Simulation summary

[r2SCAN meta-GGA] TmCuAl in P-62m, (11-21)-oriented surface: DFT-r2SCAN adsorption energy of atomic hydrogen = -0.93 eV, CH3 adsorption energy (r2SCAN) = -0.08 eV, atomic hydrogen adsorption energy minus CH3 adsorption energy from the r²SCAN meta-GGA = -0.85 eV
[G0W0 with spin-orbit coupling] SrCaSn in Pnma: calculated band gap Eg = 0.80 eV
[r2SCAN meta-GGA] BiPtS in P213, neutral vacant sulfur site, S-rich growth conditions: formation energy = 1.19 eV
[r²SCAN+rVV10] Zr7MoN8 in Fm-3m: magnetization M = 0.00 μ_B/atom
[r2SCAN meta-GGA] Te2O5 in P21: volume per atom = 14.2 Å³/atom [measured: volume 13.85 Å³/atom (diffraction)]
[r²SCAN+D4] Pr3P2 in C2/m (remark: 4f levels left out): calculated band gap Eg = 0.00 eV
[r2SCAN meta-GGA] β-La, (331)-oriented surface: surface energy = 0.80 J/m^2
[r²SCAN+rVV10] beta-Mg2P2O7: magnetization M = 0.00 μ_B/atom